Compound, Symmetry, Case, Method, Remark, Result, experimental value
tetragonal SrAu₃Sn, "P4/nmm, tetragonal", -, HSE06, -, mean atomic volume 24.5 A^3/atom, -
tetragonal LaRhGa₄Si₂, "P4/mmm, tetragonal", -, r2SCAN, -, density of states within about 0.2 eV of the Fermi energy 0.328 states/eV per atom; shear modulus (VRH average) 37.07 GPa; Hill-averaged Young's modulus 98.99 GPa; elastic tensor component C11 146.6 GPa; elastic tensor component C12 76.90 GPa; elastic tensor component C13 76.15 GPa, -
orthorhombic YSc₃Sb₃Te, "Imma, orthorhombic", -, OFR2, doubtful: it includes the strain energy of another functional's geometry, energy relative to the Amm2 ordering 14.62 meV/atom, -
TiVSn2S8, P2/m, +1% biaxial strain in the (001) plane, rev-vdW-DF2, -, density of states within about 0.4 eV of the Fermi energy 0.396 states/eV per atom; spin polarization ratio near the Fermi energy 32.75 %; largest atomic spin magnetic moment 0.674 μ_B; energy relative to the unstrained structure 0.903 meV/atom; mean biaxial stress (tension positive) 0.824 GPa, -
La2AgPtGa4Al8, I4/mmm, -, r²SCAN+rVV10, -, E_form -0.58 eV/atom, -
triclinic C₁₆H₄₈Ge₄In₂P₂, "P1̄, triclinic", -, HSE06+D3, -, theoretical band-gap energy 4.81 eV, -
triclinic C₁₄H₂₂CuN₄, "P1̄, triclinic", at 1 GPa, r²SCAN+D3(BJ), -, distance from C to its farthest first-shell neighbor 1.507 Å; ΔV/V_0 -6.581 %, -
trigonal TiMoS₂Se₂, "P3m1, trigonal", +3% [112̄0] uniaxial strain, r²SCAN+D3(BJ), -, mean transverse strain ε_trans -0.709 %, -
rhombohedral InAlO₃, "R3c, rhombohedral", -, DD-r²SCANH, -, theoretical minimum vertical band gap 5.375 eV, -
ZnCdMnNbO6, P1, spins ferromagnetic, r²SCAN+rVV10, doubtful: it includes the strain energy of another functional's geometry, E_form -2.14 eV/atom, -
InGaN2, P-3m1, -, r2SCAN, -, theoretical band-gap energy 0.87 eV, "In0.5Ga0.5N (alloy, wurtzite, P63mc): band gap 1.75 eV (film, 295 K, optical absorption)"
monoclinic NiAg₂Sn₄, "C2/m, monoclinic", -, r2SCAN, -, θ_D^el 234.0 K, -
trigonal CuAu₂In₂, "P3̄m1, trigonal", -, MACE-MPA-0 (machine-learned potential), -, mean atomic volume 20.5 A^3/atom, -
tetragonal Cs₂ZrClBr₅, "I4mm, tetragonal", -, PET-MAD-S 1.6 (machine-learned potential), -, mean atomic volume 35.8 A^3/atom, -
rhombohedral CaCrF₆, "R3̄m, rhombohedral", -, rSCAN, -, net magnetization 0.25 μB per atom, -
orthorhombic HfAlGe, "Cmcm, orthorhombic", (001) plane strained biaxially by -1.5%, vdW-DF-C09, -, density of states within about 0.2 eV of the Fermi energy 0.433 states/eV per atom, -
orthorhombic BaZn₂O₃, "Immm, orthorhombic", -, rigid-ion Morse (force field), doubtful: it relaxed to a cell whose proportions differ from the given one's by over 8%, softest optical mode frequency at q = 0 (negative if unstable) 101.4 1/cm, -
tetragonal Cs₄CrSe₄, "I4̄2m, tetragonal", -, MS2, -, net magnetization 0.22 μB per atom, -
orthorhombic Co₂Cu₂NiAg, "Amm2, orthorhombic", -, SevenNet-0 (machine-learned potential), -, E_form 0.25 eV/atom, -
hexagonal MgHgSe₂, "P6̄m2, hexagonal", -, WC, -, density of states within about 0.2 eV of the Fermi energy 0.103 states/eV per atom, -
rhombohedral Ga₄Al₃As₇, "R3, rhombohedral", -, LDA, -, theoretical band-gap energy 0.95 eV, -
Cr4Co8Sn3Si, R-3m, -, r2SCAN, "doubtful: the average over energy may be far from the value at the Fermi level itself, and can even change the other way", spin polarization ratio near the Fermi energy 70.00 %, -
tetragonal Ag₁₂Sn₂BiP, "I4/mmm, tetragonal", -, PBEsol, -, E_form 0.05 eV/atom, -
W2CrMn, Fm-3m, on the lattice of V2CrMn, PBEsol+SOC, -, density of states within about 0.2 eV of the Fermi energy 0.767 states/eV per atom; largest atomic spin magnetic moment 0.000 μ_B, -